DFT results

YMnC$_{2}$ [P6$_{3}$/mmc, hexagonal] by HISS => computed E$_{g}$ 0.0 eV
Sn2TiSe6 [P-31m] by HSE06 => computed E$_{g}$ 0.0 eV
Cs2ZrCl6 [Fm-3m], (111) surface, 12.0 Å film by mTASK => computed E$_{g}$ 5.3 eV [expt.: Cs2ZrCl6 (Fm-3m): optical gap = 4.77 eV (nanostructure, UV-visible absorption onset)]
ScHfGe$_{4}$ [Amm2, orthorhombic] by HSE06 => computed E$_{g}$ 0.0 eV
Al$_{2}$GeO$_{5}$ [Cmcm, orthorhombic] by vdW-DF3-opt2 => computed E$_{g}$ 4.1 eV
MgP2 [Pna21] by RS-DDH => computed E$_{g}$ 2.1 eV
MgCdSSe [Cm], (010) surface, 6.3 Å film by HISS => computed E$_{g}$ 3.7 eV
Y$_{3}$Pd$_{2}$Ga [P4/mmm, tetragonal] by LAK => computed E$_{g}$ 0.0 eV
(001) Fr$_{2}$SnI$_{4}$ surface [I4/mmm, tetragonal], 9.6 Å slab by HISS+SOC => computed E$_{g}$ 1.2 eV
K2FeNiCl6 [C2] by PBEsol => computed E$_{g}$ 0.2 eV
(101) Nb$_{4}$CoAs surface [P4/mcc, tetragonal], 5.9 Å slab by PBEsol => computed E$_{g}$ 0.0 eV
(11$\bar{2}$0) Zr$_{2}$AlC surface [R$\bar{3}$m, rhombohedral], 9.9 Å slab by HSEsol => computed E$_{g}$ 0.0 eV
Fe$_{12}$Co$_{3}$Ni [Pm$\bar{3}$m, cubic] by PBEsol+DMFT => computed E$_{g}$ 0.0 eV
(100) SrBe$_{2}$PAs surface [I4mm, tetragonal], 3.7 Å slab by HSE06 (remark: doubtful: the cells may differ in a second way, such as a distortion that only some of them made, so their differences needn't come from the stated change) => computed E$_{g}$ 2.1 eV
(101) L10 VPt surface, 6.6 Å slab by LDA => computed E$_{g}$ 0.0 eV
LaPTe, (010)-oriented slab, roughly 8 angstroms thick, using the ordered phase's crystallographic axes, outermost tellurium atoms replaced by selenium by HSE06 => computed E$_{g}$ 0.4 eV